DFT results

compound, space group, case, theory, remark, result, experiment
schafarzikite-type MnSb2O4, -, -, r²SCAN, -, antiferromagnetic ordering temperature 72 K; magnetic ordering temperature in the mean-field approximation 131 K; θCW -148 K; magnon band width 14 meV; maximum spin wave speed c_max 6.2 km s⁻¹; spin-wave velocity along the slowest direction 4.4 km s⁻¹, "Néel temperature 55 K, Curie-Weiss temperature -190 K (from the magnetic susceptibility, on a polycrystal)"
ordered Bi2Te1.5Se1.5, R3m, holes, HSE06 + SOC, -, thermoelectric power (TEP) at 300 K with doping of 1e+20 per cubic centimetre 115 μV K⁻¹; thermoelectric power (TEP) at 300 K with doping of 1e+21 per cubic centimetre 20 μV K⁻¹, -
Ir2 Ru1 Zn1, P4/mmm, -, r²SCAN, -, Ir-site Vzz 13.0 ×10²¹ V/m²; electric field gradient asymmetry η at the iridium nucleus 0.00, -
Ir3Ge7 (100) on top of Mo2N (001), -, -, r²SCAN+rVV10, the work of separation and contact potential missed their lab checks, work function difference (film minus the substrate) 0.65 eV, -